Within PET-OMat-S (machine-learned potential), Au3SnSb in P2/m (remark: without LO-TO splitting) is found to have a highest phonon wavenumber at q = 0 (without LO–TO splitting) of 140 cm^-1.
Within PET-OMat-S (machine-learned potential), TiGe in F-43m (remark: without LO-TO splitting) is found to have a highest phonon wavenumber at q = 0 (without LO–TO splitting) of 246 cm^-1.
Within DFT (PBE), alpha-quartz SiO2 (+1.2% (0001) biaxial strain) (remark: without LO-TO splitting) is found to have a highest phonon wavenumber at q = 0 (without LO–TO splitting) of 1140 cm^-1. Measurements on unstrained SiO2 (P3221) find a highest zone-centre phonon of 1157 cm⁻¹ (1.5 K, infrared reflectivity fit).
Within DFT (PBEsol), CsBrF6 in R-3 (remark: without LO-TO splitting) is found to have a highest phonon wavenumber at q = 0 (without LO–TO splitting) of 551 cm^-1. As measured, CsBrF6 (R-3) has a highest zone-centre phonon of 562 cm⁻¹ (powder, Raman).
Within MACE-MPA-0 (machine-learned potential), RbCuMnN2 in P-4m2 (remark: without LO-TO splitting) is found to have a highest phonon wavenumber at q = 0 (without LO–TO splitting) of 471 cm^-1.
Within GFN1-xTB (tight binding), wurtzite BP in P6_3mc (+0.5% (0001) biaxial strain) (remark: without LO-TO splitting) is found to have a highest phonon wavenumber at q = 0 (without LO–TO splitting) of 780 cm^-1. Measurements on unstrained BP (zinc blende, F-43m) find a highest zone-centre phonon of 794 cm⁻¹ (300 K, Raman scattering).
KLiPb2Cl6 in P4/mmm was studied in PET-MAD-S 1.6 (machine-learned potential) (remark: without LO-TO splitting), where its highest phonon wavenumber at q = 0 (without LO–TO splitting) equals 264 cm^-1.
ordered ZrS1.5Se0.5 in P3m1 was studied in GFN1-xTB (tight binding) (remark: doubtful: it relaxed to a cell whose proportions differ from the given one's by over 8%; without LO-TO splitting), where its highest phonon wavenumber at q = 0 (without LO–TO splitting) equals 330 cm^-1.
Cd2Zn3S3Se2 in R3m was studied in DFT (PBEsol) (remark: without LO-TO splitting), where its highest phonon wavenumber at q = 0 (without LO–TO splitting) equals 332 cm^-1.
Ru3Rh in P-6m2 (-1% (0001) biaxial strain) was studied in DFT (PBE) (remark: without LO-TO splitting), where its highest phonon wavenumber at q = 0 (without LO–TO splitting) equals 255 cm^-1.
Within PET-OMat-S (machine-learned potential), wurtzite GaSb (+2% (10-10) biaxial strain) (remark: without LO-TO splitting) is found to have a highest phonon wavenumber at q = 0 (without LO–TO splitting) of 204 cm^-1. In experiments on unstrained GaSb (zinc blende, F-43m), the highest zone-centre phonon is 225.6 cm⁻¹ (Raman scattering).
Within PET-OMat-S (machine-learned potential), rutile GeO2 (P = 5 GPa) (remark: without LO-TO splitting) is found to have a highest phonon wavenumber at q = 0 (without LO–TO splitting) of 810 cm^-1. Measurements on GeO2 (rutile, P42/mnm) at ambient pressure find a highest zone-centre phonon of 870 cm⁻¹ (single crystal, nonpolarized backscattering Raman).